Computed values

Within RPBE, the (10-10) surface of Sc2InN3 (P-3m1) (8.4 Å film) is found to have an ionization potential (IP) of 3.29 eV. Within PBEsol, the (001) HgSb₄ surface (P2₁/c) (19.1 Å thin film) is found to have a calculated band gap of 0.00 eV. Within PBE+D3, a sheet of BiSbSe₂Te is found to have an E_vac − E_CBM of 4.81 eV. Experimentally, CsBr (Pm-3m) has a band gap of 7.3 eV. B2 cesium bromide was studied in HSE06@PBE, where its calculated band gap equals 5.74 eV.